Computed values

At the DFT-r2SCAN level, orthorhombic AgGaSe₂ (silver gallium selenide) (Ibam) shows a hole effective mass mh* harmonically averaged over directions of 0.901 m_0.
According to PBEsol+SOC, cubic HfFeMg₄ (F4̄3m) (remark: not the ground state) has a magnetic moment per atom of 0.14 Bohr magnetons per atom.
According to DFT-HSE06, orthorhombic Co₄AgFe (Pmm2) (remark: doubtful: it includes the strain energy of another functional's geometry) has a ΔHf of 0.07 eV per atom.
At the mBJ level, rhombohedral Tl₃SeO₃F₃ (R3m) shows a photon energy at which the absorption coefficient reaches 10 μm⁻¹ of 2.787 eV, a R at 589 nm of 13.54 %, a refractive index n (λ = 589 nm) of 2.164, an Im(ñ) at 589 nm of 0.000, a refractive index n (λ = 193 nm) of 2.129 and an Im(ñ) at 193 nm of 1.007.
At the WC level, monoclinic YWAs₃ (P2₁/m) (biaxial ε∥ = -1.5%, (001) plane) shows a R at 589 nm of 39.50 %, a refractive index n (λ = 589 nm) of 2.629, an Im(ñ) at 589 nm of 2.053, a refractive index n (λ = 193 nm) of 1.549 and an Im(ñ) at 193 nm of 1.706.
According to DFT-PBEsol, orthorhombic Rh₃Pt₄ (Immm) (at 4 GPa) has a near-Fermi-level density of states (DOS, window half-width ≈ 0.2 eV) of 1.710 states/eV per atom.
According to DFT-r2SCAN, In2Ga3Al3As8 (P3m1) (P3m1 order with 20% unlike pairs) has a mean atomic volume of 24.2 A^3/atom.
At the PBEsol+SOC level, tetragonal MgMn₄S₄Te (I4̄m2) shows a computed electronic band gap of 0.00 eV.
At the DFT-r2SCAN level, BaCaMnCoO5 (I4/mmm) (+2% uniaxial strain along [001], other dimensions held) shows a mean NN distance of 2.080 Å, a shortest bond length from O to its first coordination sphere of 1.918 Å and a largest O–ligand distance in the first coordination shell of 2.009 Å.
According to r²SCAN-L, W2B (I4/mcm) (at 3 GPa) has a computed electronic band gap of 0.00 eV. Measurements on W2B (I4/mcm) at ambient pressure find a band gap of 0 eV (a metal, no gap).
According to RPA@r²SCAN, NiAs-type SnAu (remark: doubtful: it includes the strain energy of another functional's geometry) has a ΔHf of -0.12 eV per atom. When SnAu (P63/mmc) is measured, the formation enthalpy is -30.5 kJ/mol (at 273 K, by metal solution calorimetry).
According to HISS, VC (P-6m2) has a computed electronic band gap of 0.00 eV. Experimentally, VC (NaCl type, Fm-3m) has a band gap of 0 eV (a metal, no gap).
According to MEAM (force field), tetragonal V₂Pd₃ (I4/mmm) (+3% axial strain along [110] at fixed cross-section) has a strain energy of 9.595 meV per atom and a uniaxial tensile stress (negative in compression) of 6.880 GPa.
At the LAK level, tetragonal V₅Ru₄Co (P4/mmm) (remark: doubtful: it includes the strain energy of another functional's geometry) shows a ΔHf of -0.33 eV per atom.
According to PBEsol+SOC, rhombohedral Ta₃Ti₃Ir₂ (R32) (fixed Zr₃Ti₃Ir₂ cell) has a near-Fermi-level density of states (DOS, window half-width ≈ 0.2 eV) of 0.871 states/eV per atom.
At the WC level, Ga3PAs2 (P-3m1) shows a computed electronic band gap of 0.00 eV.
According to PBEsol+SOC, tetragonal RbCo₂Se₂ (I4/mmm) has a computed electronic band gap of 0.00 eV.
According to DFT-PBEsol, orthorhombic PdCrO₄ (Cmmm) (two-up, one-down spin sequence) has a near-Fermi-level density of states (DOS, window half-width ≈ 0.4 eV) of 0.429 states/eV per atom, a DOS spin polarization near EF of 13.57 %, a maximum local spin moment of 1.485 μ_B and a magnetic energy difference ΔE vs. the FM-start calculation of 1.977 meV per Cr atom.
At the PBEsol+U level, monoclinic H₈Ni₃P₂O₁₂ (P2₁/c) shows a maximum local spin moment of 1.834 μ_B.
According to DFT-PBEsol, orthorhombic In₅PAs₄ (Imm2) (biaxial ε∥ = +2.25%, (100) plane) has a mean atomic volume of 28.3 A^3/atom.
According to DFT-PBEsol, trigonal Fe₇Co₂ (P3̄m1) (biaxial ε∥ = +0.5%, (0001) plane) has a mean atomic volume of 11.1 A^3/atom.
According to MACE-MPA-0 (machine-learned potential), cubic FeIr₃ (Pm3̄m) (biaxial ε∥ = +2.25%, (111) plane) has a strain energy of 27.15 meV per atom and a mean in-plane stress σ∥ (positive = tensile) of 12.93 GPa.
At the r²SCAN+D4 level, tetragonal CO₂ (carbon dioxide) (P4₂/mnm) shows a mean atomic volume of 13.5 A^3/atom. As measured, CO2 (Pa-3) has a volume of 14.82 Å³/atom (150 K, diffraction).
At the DFT-PBEsol level, trigonal SrCa₂Te₃ (P3̄m1) shows a c13 of 27.38 GPa, a c33 of 61.94 GPa, a c44 of 31.74 GPa, a median of the energy distribution of optical transitions of 4.667 eV, a Poisson's ratio (Voigt–Reuss–Hill average) of 0.244 and a longitudinal sound velocity vl (polycrystalline) of 3.902 km s⁻¹.
At the DFT-HSE06 level, hexagonal LaCo₄B (P6/mmm) (ISPIN = 1) shows a computed electronic band gap of 0.00 eV.
At the PET-OMAD-S (machine-learned potential) level, Y2Zn2Pb (P4/mbm) shows a VRH shear modulus G of 37.10 GPa, an E_VRH of 92.81 GPa, a c11 of 111.2 GPa, a c12 of 32.45 GPa, a c13 of 45.34 GPa and a c33 of 90.82 GPa.
At the DFT-r2SCAN level, rhombohedral Cd₃ZnSTe₃ (R3m) shows a photon energy at which the absorption coefficient reaches 10 μm⁻¹ of 2.600 eV, a R at 589 nm of 24.79 %, a refractive index n (λ = 589 nm) of 2.967, an Im(ñ) at 589 nm of 0.209, a refractive index n (λ = 193 nm) of 1.864 and an Im(ñ) at 193 nm of 2.069.
According to DFT-PBEsol, orthorhombic MoAs₂ (molybdenum diarsenide) (Cmc2₁) (biaxial ε∥ = +2%, (001) plane) has a mean atomic volume of 17.1 A^3/atom. In the lab, unstrained MoAs2 (C2) shows a volume of 16.77 Å³/atom (diffraction).
At the TASK level, tetragonal Tl₂MgH₄ (I4/mmm) shows a near-Fermi-level density of states (DOS, window half-width ≈ 0.2 eV) of 0.015 states/eV per atom.
At the DFT-r2SCAN level, X2 phase yttrium orthosilicate ((001)-plane biaxial strain: +2%, cell clamped out of plane) shows a computed electronic band gap of 5.27 eV. In experiments on unstrained Y2SiO5 (C2/c), the optical gap is 6.69 eV (8 K).
According to DFT (LDA), cubic MnCoPtAl (F4̄3m) (biaxial ε∥ = +1%, (110) plane) has a near-Fermi-level density of states (DOS, window half-width ≈ 0.2 eV) of 0.362 states/eV per atom, a Fermi-surface average of vF of 5.056 10⁵ m/s, a DOS spin polarization near EF of 22.66 %, a maximum local spin moment of 3.225 μ_B, a magnetocrystalline anisotropy energy E_MCA (positive favors an easy axis) of -0.067 meV per atom and a magneto-crystalline anisotropy energy (MAE) per volume (positive values favour an easy axis) of -0.821 MJ/m³.
According to BEEF-vdW, Ba3Ga4Ge2 (C2/m) (-0.75% biaxial strain in the (001) plane) has a near-Fermi-level density of states (DOS, window half-width ≈ 0.2 eV) of 0.440 states/eV per atom.